{"formula": "orthorhombic ordered Hf₀.₅Zr₀.₅O₂", "sg": "Pmmn, No. 59", "case": "+1% uniaxial strain parallel to [010]", "xc": "GGA-PBEsol", "mean atomic volume [A^3/atom]": 11.0}
{"formula": "rhombohedral YAlN₂", "sg": "R3m, No. 160", "xc": "GGA-PBE", "mean atomic volume [A^3/atom]": 14.4}
{"formula": "cubic Pb₃HgTaP₄", "sg": "P4̄3m, No. 215", "case": "under 8 GPa pressure", "xc": "r²SCAN", "mean atomic volume [A^3/atom]": 25.7}
{"formula": "rutile titania", "xc": "GGA-PBE", "mean atomic volume [A^3/atom]": 10.7, "experiment": "volume 10.38 Å³/atom (diffraction)"}